[PBE+D3(BJ)] GaSbCl3I3 (space group P3): static relative permittivity = 18.6
[PBE] carborundum (SiC) (space group P3m1), +0.75% biaxial strain in the (0001) plane: static relative permittivity = 10.5; vs measured: unstrained SiC (α, P63mc): static permittivity = 9.7 (298 K)
[PBE] ordered ZnSe0.5Te0.5 (space group P-4m2) (remark: doubtful): static relative permittivity = 11.9
[PBEsol] ilmenite sodium metaantimonate (space group R-3): static relative permittivity = 7.8
[PBE] magnesium monoxide (MgO), +2% biaxial strain in the (001) plane: static relative permittivity = 12.8; vs measured: unstrained MgO (Fm-3m): static permittivity = 9.65 (298 K, dielectric measurement)
[PBEsol] ScNiAs (space group F-43m): static relative permittivity = 20.8
[PBEsol] cadmium metaarsenate (CdAs2O6) (space group P-31m), +0.75% biaxial strain in the (0001) plane: static relative permittivity = 11.4
[PBEsol] magnesium titanium trioxide (MgTiO3) (space group P4mm): static relative permittivity = 14.4; vs measured: MgTiO3 (R-3): static permittivity = 16 (microwave circulator material)
[PBE] gallium mononitride (GaN), -1% biaxial strain in the (0001) plane: static relative permittivity = 10.6; vs measured: unstrained GaN (P63mc): static permittivity = 8.9 (300 K)
[PBE] chlorargyrite (silver monochloride), started as P21/m: static relative permittivity = 15.3; vs measured: static permittivity = 12.3 (rock salt (B1), at 1 MHz)
[PBEsol] ringwoodite (dimagnesium silicate), -1.6% uniaxial strain along [110]: static relative permittivity = 7.7; vs measured: unstrained Mg2SiO4 (forsterite, orthorhombic, Pnma): static permittivity = 6.2
[PBEsol] ordered Mg0.5Zn0.5O (space group R3m), +1.6% biaxial strain in the (0001) plane: static relative permittivity = 8.0
[PBEsol] rubidium hexafluoroantimonate (RbSbF6) (space group R-3), on the lattice of RbAsF6: static relative permittivity = 5.2
[PBEsol] sulvanite-type copper tantalum selenide, +2.4% uniaxial strain along [111]: static relative permittivity = 7.7
[PBEsol] CsInMo2O8 (space group P-3m1): static relative permittivity = 6.5
[r²SCAN] half-Heusler HfPtSn, on the lattice of TiPtSn: static relative permittivity = 17.2